Simulation summary

[DFT-r2SCAN] rhombohedral CoNi2Sn4 (R-3m), nickel-site aluminum (AlNi), x_Al = 12.5%: electronic density of states near the Fermi level (within about 0.4 eV) = 0.501 states/eV per atom
[HISS] hexagonal KCuTe (P-6m2), neutral copper vacancy (VCu), 24-atom host supercell (remark: doubtful): theoretical width of the largest electronic gap close to E_F = 1.872 eV, total magnetization of the cell = 0.000 μB, highest spin magnetic moment among all atomic sites = 0.031 μB
[MGGAC] Y2Rh3Sn5 (P21), Cd substituting for Sn (site 5 of 5), 1 in 20: electronic density of states near the Fermi level (within about 0.4 eV) = 0.434 states/eV per atom
[DFT-HSE06] tetragonal Al2PSb (I-42d), (110) surface, thickness t = 8.2 Å: ionization potential (IP) = 5.69 eV
[MS-PBEl] monoclinic LaY3O6 (Cm): theoretical VBM–CBM gap = 4.47 eV
[DFT-PBEsol] orthorhombic Cd7ZnS8 (Imm2), neutral cadmium vacancy (VCd) (site 3 of 4), 32-atom supercell, elemental reference states: E_form = 2.59 eV
[DFT-PBEsol] rhombohedral InGa4P2Sb3 (R3m), (11-20) surface, thickness t = 4.2 Å: specific surface energy = 0.46 J m-2
[vdW-DF-cx] NbMo, slab model of the (110) surface, ~9 Å thick, outermost Nb replaced by W (remark: doubtful): electronic density of states near the Fermi level (within about 0.2 eV) = 0.670 states/eV per atom
[AM05] triclinic Sn5Ge3Si4 (P1), neutral silicon vacancy (VSi) (next to 1 Si and 3 Sn), 24-atom supercell, elemental reference states (remark: doubtful: it includes the strain energy of another functional's geometry): E_form = 1.25 eV
[DFT-r2SCAN] tetragonal CaAgF4 (I4/mcm): electronic density of states near the Fermi level (within about 0.4 eV) = 0.443 states/eV per atom
[DFT (LDA)] cubic Zr4Rh4Sb3As (P-43m) (remark: doubtful: it includes the strain energy of another functional's geometry): enthalpy of mixing ΔH_mix from the F-43m end members ZrRhSb and ZrRhAs = 15.17 meV atom⁻¹
[OFR2] monoclinic Ag3BiTe4 (C2/m): electronic density of states near the Fermi level (within about 0.4 eV) = 0.422 states/eV per atom
[DFT-PBEsol] cubic CsRbNaYCl6 (F-43m): volume per atom = 29.8 A^3/atom
[DFT-r2SCAN] tetragonal ScAu4 (I4/m): electronic density of states near the Fermi level (within about 0.2 eV) = 0.275 states/eV per atom
[DFT-PBEsol] Ru2CoCuAl4, slab model of the (110) surface, ~8 Å thick, outermost Al replaced by Ag: electronic density of states near the Fermi level (within about 0.2 eV) = 0.870 states/eV per atom, degree of spin polarisation around E_F = -23.58 %, highest spin magnetic moment among all atomic sites = 1.349 μB
[DFT-PBEsol] orthorhombic Co5PdNi6 (Cmmm), neutral cobalt vacancy (VCo) (site 2 of 3), 36-atom supercell, elemental reference states: E_form = 1.72 eV
[DFT-HSE06] Ti2TaGe (P4/mmm), (110) surface, 4.7 Å film: workfunction = 4.59 eV
[rev-vdW-DF2] chalcopyrite ZnSnP2 (I-42d): theoretical width of the largest electronic gap close to E_F = 0.760 eV, theoretical E_gap (HOMO-LUMO) = 0.760 eV; vs expt.: band gap = 1.45 eV (298 K)
[DFT-r2SCAN] monoclinic Zr2SeS (Pc): enthalpy of mixing ΔH_mix from the I41md end members ZrS and ZrSe = 24.79 meV atom⁻¹
[HSE06+D3(BJ)] monoclinic Ti2Pt3S5Se5 (Cm), isolated sheet, 2 ML (remark: doubtful: the cells may differ in a second way, such as a distortion that only some of them made, so their differences needn't come from the stated change): theoretical VBM–CBM gap = 0.84 eV
[DFT-HSE06] angelellite (Fe4As2O11) (P-1) (remark: not the ground state): net spin moment = 1.18 μB per atom
[MS2] orthorhombic MgSnN2 (Pna2_1): theoretical minimum direct band gap = 1.346 eV; vs expt.: MgSnN2 (alloy, Fm-3m): band gap = 2.3 eV
[DFT-r2SCAN] CaCu5-type YFe5, yttrium-site scandium (ScY), site fraction 1/6: a-axis lattice constant = 5.100 angstrom, c-axis length = 3.942 angstrom, average of the 18 shortest interatomic distances from the doping site = 3.090 angstrom, lattice volume change on a per-atom basis = -1.012 %
[SOGGA] orthorhombic Hf4TiC2N3 (Immm), carbon-site chlorine (ClC), site fraction 1/6 (remark: doubtful: it includes the strain energy of another functional's geometry): energy of substitution = 2.31 eV